{"formula": "HfSnS3Se", "sg": "Pm", "xc": "MS0", "calculated VBM–CBM gap [eV]": 0.30}
{"formula": "stannite Ag₂CoSnS₄", "case": "(100) biaxial strain, ε = +0.8%", "xc": "r2SCAN+rVV10", "calculated VBM–CBM gap [eV]": 0.60}
{"formula": "HgBe₃S₃Se", "sg": "R3m", "case": "ε_[112̄0] = -2%, uniaxial", "xc": "DD-r2SCANH", "calculated VBM–CBM gap [eV]": 2.47}
{"formula": "wurtzite MnTe", "sg": "P6₃mc", "xc": "HSE", "remark": "not the ground state", "calculated VBM–CBM gap [eV]": 1.90, "lab value": "MnTe (P63mc): band gap = 2.4 eV (film, UV-Vis absorption)"}
{"formula": "Ti₄WRu", "sg": "P4/mmm", "xc": "HSE12s", "calculated VBM–CBM gap [eV]": 0.00}
{"formula": "MgCd₂ZnO₄", "sg": "R3m", "case": "shear strain of +3.6% between the [0001] and [112̄0] directions", "xc": "HSE", "calculated VBM–CBM gap [eV]": 1.53}
{"formula": "ZnSc₂Hf", "sg": "P4/mmm", "xc": "r²SCAN", "calculated VBM–CBM gap [eV]": 0.00}
{"formula": "Ga₅AlN₄P₂", "sg": "P3m1", "xc": "HSE", "calculated VBM–CBM gap [eV]": 0.00}
{"formula": "Al₄Se₃S₂", "sg": "C2/m", "xc": "HSE12s", "calculated VBM–CBM gap [eV]": 0.00}
{"formula": "CF5NS2", "sg": "P-1", "case": "at 1 GPa", "xc": "HSE06+D3(BJ)", "calculated VBM–CBM gap [eV]": 4.63}
{"formula": "Y₂NBi", "sg": "P4/nmm", "xc": "HSE12+SOC", "calculated VBM–CBM gap [eV]": 0.00}
{"formula": "Li2Ca2Br5Cl", "sg": "P1", "xc": "DD-PBE0", "calculated VBM–CBM gap [eV]": 7.34}
{"formula": "CdPdAu₆", "sg": "I4/mmm", "case": "under 4 GPa pressure", "xc": "LDA", "calculated VBM–CBM gap [eV]": 0.00}
{"formula": "KLaO₂", "sg": "R3̄m", "case": "under 5 GPa pressure", "xc": "PBE0@PBE", "calculated VBM–CBM gap [eV]": 6.03}
{"formula": "BeCd3S2Te2", "sg": "R3m", "xc": "HSE", "calculated VBM–CBM gap [eV]": 1.01}
{"formula": "SrTiPt₂Ga", "sg": "I4̄m2", "case": "(001) biaxial strain, ε = -0.5%", "xc": "HISS", "calculated VBM–CBM gap [eV]": 0.00}